{"formula": "titanium oxide sulfate (0 0 1)", "sg": "C2/c, No. 15", "xc": "DFT-r2SCAN", "surface energy γ [J/m^2]": 0.68}
{"formula": "Sr2Bi2S5", "sg": "P-3m1, No. 164", "xc": "DFT-HSE06", "theoretical smallest direct band-gap energy Eg,dir [eV]": 1.98, "theoretical band gap with SOC [eV]": 1.39}
{"formula": "TlCu3Se2", "sg": "C2/m, No. 12", "xc": "DFT-HSE06", "theoretical bandgap energy [eV]": 0.76}
{"formula": "Zr3Pt4 (41-50)", "sg": "R-3, No. 148", "xc": "DFT-r2SCAN", "remark": "perhaps lowered by a distortion", "surface energy γ [J/m^2]": 1.75}
{"formula": "TlSrVO4", "sg": "P212121, No. 19", "xc": "PBEsol ΔSCF, scaled to measurement", "estimated energy of the first Ce³⁺ 4f–5d absorption band [eV]": 3.34}
{"formula": "CrSe2", "sg": "P-3m1", "xc": "r2SCAN+rVV10, from the Fermi surface", "mean intraband plasma frequency [eV]": 3.97}
{"formula": "Sc31GaO32(O2)16", "sg": "Cm, No. 8", "xc": "DFT-r2SCAN", "density [g/cm3]": 4.10, "energy relative to the most stable decomposition products [meV/atom]": 87, "atomisation energy per atom [eV atom⁻¹]": 6.31}
{"formula": "CuCd2GaTe4", "sg": "I-42m", "case": "(110) surface", "xc": "r2SCAN+rVV10", "electron affinity at the semilocal level [eV]": 4.29, "semilocal ionization energy [eV]": 5.09}
{"formula": "YSc2AsTe3 (0 0 1)", "sg": "P21/m, No. 11", "xc": "DFT-r2SCAN", "remark": "on (001), O next to Y, H to Te and Y", "ΔE‡_diss from H2O(g) (r²SCAN) [eV]": 0.14}
{"formula": "GaAl2P3", "sg": "Cc", "case": "S on P's site", "xc": "a hydrogen-like model (on r2SCAN's band mass)", "remark": "a hydrogen-like estimate", "position of the defect's donor level below E_CBM [eV]": 0.05, "distance of the deepest charge transition level from the closer band edge [eV]": 0.05}
{"formula": "Sr2FeIrO6 (1 1 0)", "sg": "P-1, No. 2", "xc": "DFT-r2SCAN", "surface energy γ [J/m^2]": 1.31}
{"formula": "Zr4CN3", "sg": "R-3m, No. 166", "case": "Sr at infinite dilution", "xc": "DFT-r2SCAN", "enthalpy of dissolution per Sr atom [eV]": 0.20, "Sr dissolution enthalpy under solute-saturated conditions [eV]": 0.94, "change in supercell volume due to one Sr atom [Å3]": 8.1}
{"formula": "CdCrO4", "sg": "I41/a", "xc": "DFT-r2SCAN", "static relative permittivity εs entering the polaron model": 15.1, "mode-averaged longitudinal polar-optical phonon energy [meV]": 42}
{"formula": "ScAsS", "sg": "P4/nmm, No. 129", "case": "neutral S-site vacancy (VS), S-rich conditions", "xc": "r2SCAN+rVV10", "formation energy [eV]": 2.98}
{"formula": "Mg8Cd8O15Te", "sg": "P1, No. 1", "xc": "r2SCANh", "theoretical band gap with SOC [eV]": 1.98, "density [g/cm3]": 6.27, "energy relative to the most stable decomposition products [meV/atom]": 236}
{"formula": "manganese(II) carbodiimide", "sg": "R-3m, No. 166", "xc": "DFT-HSE06", "theoretical smallest direct band-gap energy Eg,dir [eV]": 3.78}